formula; symmetry; system; theory; remark; result; observed
Si3Ge2Sn (11-20) surface; P3m1; film thickness: 8.1 Å, termination: H; MACE-MPA-0 (machine-learned potential); -; surface formation energy with respect to the bulk and H2 molecules 0.122 J/m2; -
ordered Cd0.5Zn0.5Se0.5Te0.5; R3m; -; PBE0+D3(BJ)-ATM; -; calculated minimum vertical band gap 1.553 eV; -
Ru3PtO8; Cmmm; nitrogen at the oxygen position (NO) (site 2 of 3), 3.12% N-doped; PBEsol; -; "lattice parameter along the a axis 6.332 angstrom; unit cell dimension b 6.357 angstrom; c-axis length 6.221 angstrom; ⟨d⟩ from the doped site to its 3 NNs 1.908 angstrom; relative variation of the volume per atom 0.072 %"; -
beta-mercury(II) sulfide (110) surface; -; 16.6 Å thin film; PBEsol+D3(BJ); -; conduction band minimum below the vacuum level 5.26 eV; -
fcc gold (111) surface; -; 7.0 Å thin film; PBE; doubtful: it includes the strain energy of another functional's geometry; surface energy 0.58 J/m2; Au (fcc, Fm-3m): mean surface energy 1.4 J/m² (solid surface tension)
PtSSe; P-3m1; sheet, 3 layers; PBE+D3(BJ); -; "mean NN distance 2.446 angstrom; height difference Δz between the highest and lowest atoms 12.27 angstrom; average interlayer spacing 4.866 angstrom"; -
cubic trilithium bismuthide; -; antimony at the bismuth position (SbBi), sublattice concentration 1/8; HSE06@PBE; -; "calculated largest eigenvalue gap in the neighborhood of the Fermi level 0.816 eV; calculated E_LUMO − E_HOMO 0.816 eV"; undoped Li3Bi (Fm-3m): band gap 0.7 eV (thermal gap)
ordered WS1.5Se0.5; P3m1; neutral tungsten antisite on the selenium site (WSe), 24-site supercell, all Δμ = 0 relative to the elemental phases; MACE-MPA-0 (machine-learned potential); doubtful: it includes the strain energy of another functional's geometry; energy of formation 4.50 eV; -
scandium monogermanide (ScGe); Cmcm; (110) slab, 11.1 Å thin film; PBE; -; density of electronic states g(E) within roughly 0.2 eV on either side of the Fermi level 0.573 states/eV per atom; -
ordered Zr1.5Hf1.5N4; Imm2; neutral vacancy on the zirconium sublattice (VZr) (6-fold site), 28-atom supercell; r²SCAN; -; maximum local spin moment 0.444 μB; -
Si2CGe; P-4m2; phosphorus at the germanium position (PGe), sublattice concentration 1/8; PBEsol; -; "lattice parameter along the a axis 3.464 angstrom; c-axis length 9.948 angstrom; ⟨d⟩ from the doped site to its 4 NNs 2.256 angstrom; relative variation of the volume per atom -1.198 %"; -
RbTlSnF6; P3m1; (11-20) surface, 12.4 Å film; r²SCAN; -; valence band maximum below the vacuum level 7.91 eV; -
Td-tungsten(IV) telluride; -; -; PBE+D3(BJ); -; "lattice parameter along the a axis 3.484 angstrom; unit cell dimension b 6.264 angstrom; c-axis length 13.64 angstrom; D_calc 9.800 g/cm3; mean NN distance 2.746 angstrom; average interlayer spacing 6.819 angstrom"; a = 3.477, b = 6.249, c = 14.018 Å (single crystal, 113 K, single-crystal X-ray diffraction, on the paper's own axes), density 9.43 g/cm³ (orthorhombic, 298 K)
BaFe2OS2 (100) surface; Pmmn; 7.7 Å thin film; PBEsol; -; net magnetic moment μ 1.14 μB per atom; -
Ag4WO4 (001) surface; I4/mmm; 4.8 Å thin film; r²SCAN; -; surface energy 0.33 J/m2; -
ordered Ga0.5Al0.5As0.25P0.75; Pm; -; WC; -; atomic volume 21.3 Å^3/atom; -
HT-lithium cobalt dioxide (11-20) surface; -; 8.4 Å thin film; PBE; doubtful: it includes the strain energy of another functional's geometry; surface energy 2.12 J/m2; -
anatase-type tin(IV) oxide (110) surface; I41/amd; 7.1 Å thin film; PBEsol; -; surface energy 1.43 J/m2; -
AgRu (11-20) surface; P-6m2; 5.4 Å thin film; r²SCAN; -; WF 4.53 eV; -
ordered Hg0.25Zn0.75S0.75Se0.25; P3m1; gold at the mercury position (AuHg), sublattice concentration 1/4; HSE06; doubtful; "M_tot per cell 0.000 μB; maximum local spin moment 0.000 μB"; -
ordered Ta0.5Nb0.5WS4; P1; -; revPBE; doubtful: it includes the strain energy of another functional's geometry; E_form -0.78 eV atom⁻¹; -
L10 PdZn; P4/mmm; neutral hydrogen interstitial (H_i), 32-atom supercell; SCAN; -; density of electronic states g(E) within roughly 0.4 eV on either side of the Fermi level 0.225 states/eV per atom; -
Ta3CN2 (010) surface; Amm2; 18.3 Å thin film; PBE; -; WF 4.49 eV; -
CeTe3; Cmcm; -; LDA; -; "density of electronic states g(E) within roughly 0.2 eV on either side of the Fermi level 2.745 states/eV per atom; spin polarization ratio near the Fermi energy 86.92 %; maximum local spin moment 0.667 μB"; -
ordered In1.5Ga0.5O3; R3; neutral vacancy on the indium sublattice (VIn) (site 2 of 3), 40-atom supercell; PBEsol; -; "average nearest-neighbor outward relaxation at the defect site 0.168 angstrom; displacement d_max of the most displaced host atom 0.345 angstrom"; -
NbMo; Cmmm; -; PBE; -; atomic volume 16.9 Å^3/atom; -
Ni3Ga4 (001) surface; C2/m; 9.1 Å thin film; PBEsol; -; "mean NN distance 2.375 angstrom; slab thickness d between the centres of the outermost atoms 7.451 angstrom; minimum nearest-neighbour distance 2.349 angstrom"; -
CdCoF4; Cmmm; -; PBEsol; -; "lattice parameter along the a axis 6.927 angstrom; unit cell dimension b 6.947 angstrom; c-axis length 3.318 angstrom; D_calc 5.146 g/cm3; mean NN distance 2.051 angstrom; minimum nearest-neighbour distance 1.976 angstrom"; -
ordered Zn0.25Cd0.75Te0.25Se0.5S0.25; Cm; -; Stillinger-Weber (force field); -; K_0 57 GPa; -
ordered Hg0.5Zn0.5O; P3m1; neutral vacancy on the oxygen sublattice (VO) (4-fold site), 36-site supercell, all Δμ = 0 relative to the elemental phases; PBE; -; energy of formation 2.16 eV; -
ordered Ga0.5Al0.5As; P3m1; beryllium at the aluminum position (BeAl) (site 3 of 3), sublattice concentration 1/12; LDA; -; ΔE_sub 1.03 eV; -
anatase-type zirconium(IV) oxide; -; lanthanum at the zirconium position (LaZr), sublattice concentration 1/18; r²SCAN; -; ΔE_sub 4.19 eV; -